DFT results

Nb9Te16Se2 (space group P1) (close pair) was studied in vdW-DF2, where its D(E) averaged from about 0.4 eV below to about 0.4 eV above E$_{F}$ equals 0.487 states/eV per atom.
Within LMBJ, Ca$_{2}$MnSnSe$_{4}$ (space group P2/m, no. 10) is found to have a largest atomic spin magnetic moment of 4.349 μ_B.
Cadmium replacing indium (CdIn) (site 1 of 2) in In$_{4}$GaAl$_{3}$Sb$_{8}$ (space group R3m, no. 160) (on 1 of 8 sublattice sites) was studied in DFT-LDA (remark: doubtful: it includes the strain energy of another functional's geometry), where its substitutional energy equals 0.51 eV.
Within MACE-MPA-0 (machine-learned potential), ZrTi$_{6}$N$_{7}$ (space group R$\bar{3}$m, no. 166) is found to have a Hill shear modulus of 153.4 GPa, a Hill Young's modulus E$_{H}$ of 382.2 GPa, a C11 of 445.2 GPa, a C12 of 139.3 GPa, a C13 of 165.3 GPa and a C33 of 423.3 GPa.
A neutral magnesium monovacancy (VMg) in MgZrCo$_{2}$ (space group Fm$\bar{3}$m, no. 225) (calculated in a cell of 32 atoms) was studied in GGA-PBEsol, where its D(E) averaged from about 0.4 eV below to about 0.4 eV above E$_{F}$ equals 0.661 states/eV per atom.
Zinc replacing vanadium (Zn$_\text{V}$) in zircon-type scandium vanadate (space group I4$_{1}$/amd, no. 141) (on 1 of 6 sublattice sites) was studied in GGA-PBEsol, where its substitutional energy equals 10.31 eV.
Within HISS, a (10$\bar{1}$0)-oriented Cu$_{2}$Al surface (space group P$\bar{3}$m1, no. 164) (film thickness 14.2 Å) is found to have a computed band-gap energy of 0.00 eV.
Within PET-OMat-S (machine-learned potential), a neutral nickel monovacancy (VNi) in Mg$_{2}$Ni$_{3}$As (space group R$\bar{3}$m, no. 166) (relative to the pure elements, supercell of 24 atoms) is found to have an E$_{form}$ of 1.10 eV.
Within GGA-PBEsol, a (110)-oriented AgGaOS surface (space group P2$_{1}$/c, no. 14) (film thickness 9.2 Å) is found to have a surface formation energy of 0.32 J m⁻².
a (010)-oriented SrCa$_{3}$Zn surface (space group Cm, no. 8) (film thickness 4.1 Å) was studied in GGA-PBEsol, where its workfunction equals 2.65 eV.
Within HSE, a (010)-oriented KCNSe surface (space group P2$_{1}$/c, no. 14) (film thickness 7.5 Å) is found to have a surface formation energy of 0.10 J m⁻².
a (100)-oriented YCoSb$_{2}$ surface (space group P4/nmm, no. 129) (film thickness 8.5 Å) was studied in v2-sregTM, where its magnetic moment per atom equals 0.25 μB per atom.
A neutral scandium monovacancy (VSc) (next to 3 As, 2 S and 1 Se) in Sc$_{6}$As$_{3}$SeS$_{2}$ (space group C2/m, no. 12) (relative to the pure elements, supercell of 36 atoms) was studied in HSE (remark: doubtful: it includes the strain energy of another functional's geometry), where its E$_{form}$ equals 2.04 eV.
KRbU2O6 (space group Fm-3m) was studied in mTASK, where its largest atomic spin magnetic moment equals 1.155 μ_B.
Within HSE, a (110)-oriented PbCO$_{2}$Cl surface (space group C2/m, no. 12) (film thickness 16.6 Å) is found to have a surface formation energy of 0.13 J m⁻².
Within r²SCAN, a (001)-oriented Sc$_{2}$TiNbGe$_{2}$ surface (space group P$\bar{4}$m2, no. 115) (film thickness 7.3 Å) is found to have a surface formation energy of 1.03 J m⁻².
Fe5Pt4Ni (space group Pmmm) was studied in HSE (remark: doubtful: it includes the strain energy of another functional's geometry), where its E$_{f}$ equals -0.43 eV atom⁻¹.
A neutral Co vacancy in Co3Cu3S8 (space group R-3m) (28-atom cell) was studied in DFT-LDA, where its D(E) averaged from about 0.4 eV below to about 0.4 eV above E$_{F}$ equals 0.588 states/eV per atom.
Measurements on CdS (P63mc) find an electron affinity of 4.8 eV (single crystal, photoemission). The (100) surface of CdS (space group P42/mnm) (10.6 Å film) was studied in HISS, where its CBM depth below vacuum equals 3.96 eV.
Within BLYP, a (11-20) film of CoNiCu3 (about 7 Å thick, with Pt for the outermost Co) is found to have a workfunction of 3.97 eV.
Within r²SCAN, the (100) surface of ScTiN (space group Pnma) (5.3 Å film) (remark: doubtful: the cells may differ in a second way, such as a distortion that only some of them made, so their differences needn't come from the stated change) is found to have a D(E) averaged from about 0.2 eV below to about 0.2 eV above E$_{F}$ of 0.842 states/eV per atom.
Bismuth replacing silicon (BiSi) in TaSi$_{2}$ (tantalum disilicide) (space group P3$_{2}$12, no. 153) (on 1 of 18 sublattice sites) was studied in r²SCAN, where its substitutional energy equals 3.40 eV.
HfRuPtSi2 (space group I-4m2) was studied in PET-OMat-S (machine-learned potential) (remark: without LO-TO splitting), where its ω$_{max}$(Γ) equals 558 1/cm.
Within PBEsol+SOC, a neutral magnesium monovacancy (VMg) in MgCdZn$_{2}$O$_{4}$ (space group I$\bar{4}$2m, no. 121) (calculated in a cell of 32 atoms) is found to have a total spin moment per cell of 1.973 μ_B, a largest atomic spin magnetic moment of 0.300 μ_B and a largest absolute orbital contribution to an atom's magnetic moment of 0.004 μ_B.